DFT results

RPBE run on InFe3O4Cl4, sheet (remark: not the ground state) finished: largest spin moment on one atom = 4.005 μB
PBE run on BaHfCCl(112̄0) in R3m, #160, film 3.6 angstroms in thickness finished: work function = 2.1 eV
MACE-MPA-0+D3(BJ) (machine-learned potential) run on CaSn3SeS3 in P4/mmm finished: energy of formation = -1.0 eV/atom
revPBE run on W₂MoSi₆ in C222, #21, neutral molybdenum monovacancy (VMo), 36-site supercell, all Δμ = 0 relative to the elemental phases (remark: doubtful: it includes the strain energy of another functional's geometry) finished: defect formation energy = 2.5 eV
PBEsol run on CoNiCu, thin film exposing the (100) face, ~12 Å thick ({0001} of the parent hexagonal lattice) finished: work function = 5.3 eV
PBEsol run on ordered NbAs₀.₅P₀.₅(010) in Imm2, #44, film 3.4 angstroms in thickness finished: surface energy = 2.1 J/m2
LDA run on Hg₂AsI in R3m, #160, tellurium-for-iodine substitution (TeI), sublattice concentration 1/7 finished: lattice constant a = 4.412 Å, lattice constant c = 22.35 Å, mean distance from the doped site to its 4 nearest neighbours = 2.831 Å, change in volume per atom = -1.010 %
PBE+D3(BJ) run on diantimony trisulfide in R3̄m, #166 finished: volume = 24 Å³/atom; vs experiment: Sb2S3 (Pnma): volume = 24.37 Å³/atom (diffraction)
PBEsol run on ZnCd₃Se₄O₁₂ in P1̄, #2 (remark: doubtful) finished: hole mass (harmonic mean over directions) = 3.023 m_e
LDA run on rhombohedral graphite (carbon), 2D sheet, 1L finished: work function = 4.5 eV; vs experiment: C (graphene, P63/mmc): work function = 4.6 eV (monolayer)
PBEsol run on Co₃Si(0001) in P6₃/mmc, #194, film 7.8 angstroms in thickness finished: density of states within about 0.2 eV of the Fermi level = 1.644 states/eV per atom
PBEsol run on CoPd2Ni in Pmm2, (110) surface, 8.5 Å film finished: mean distance to the nearest neighbour = 2.467 Å, distance between the film's outermost nuclei = 6.513 Å, shortest distance between two atoms = 2.426 Å
PBE run on Rh₂CdPb₃ in Fmm2, #42 finished: lowest optical phonon at the zone centre (negative if imaginary) = 63.49 cm⁻¹
MEAM (force field) run on CoCu in R3̄m, #166 finished: shear modulus (Hill average) = 67.03 GPa, Young's modulus (Hill average) = 180.6 GPa, elastic constant C11 = 302.2 GPa, elastic constant C12 = 147.2 GPa, elastic constant C13 = 147.2 GPa, elastic constant C33 = 286.7 GPa
RPBE run on Pt in Fm-3m finished: density of states within about 0.4 eV of the Fermi level = 1.468 states/eV per atom
PBEsol run on ordered Si₀.₅Ge₀.₅(100) in Ama2, #40, 7.8 Å thick hydrogen-passivated film finished: calculated smallest direct gap = 1.066 eV
PBE run on PbSe in Cmcm, sheet, 4 layers finished: ionization energy = 4.4 eV
PBE0@PBE run on Mg7ZnO8 in C2/m finished: calculated widest gap near the Fermi level = 6.210 eV, calculated gap between filled and empty levels = 6.210 eV
SevenNet-l3i5 (machine-learned potential) run on RbKTc₂O₈ in I4̄, #82 finished: energy of formation = -1.7 eV/atom
PBE run on SnZnSe₂ in R3m, #160 finished: calculated smallest direct gap = 0.540 eV
PBEsol run on In₂Ga₂As₃Sb in R3m, #160 finished: volume = 27 Å³/atom
vdW-DF run on SnGe₂O₆ in C2, #5 finished: volume = 16 Å³/atom
r2SCAN run on wurtzite indium monophosphide(112̄0) in P6₃mc, #186, film 6.2 angstroms in thickness finished: electron affinity = 4.1 eV; vs experiment: InP (cubic, F-43m): electron affinity = 4.38 eV
PBE0@PBE run on matlockite PbFCl finished: calculated widest gap near the Fermi level = 5.206 eV, calculated gap between filled and empty levels = 5.206 eV; vs experiment: band gap = 5.2 eV (single crystal, reflection spectroscopy)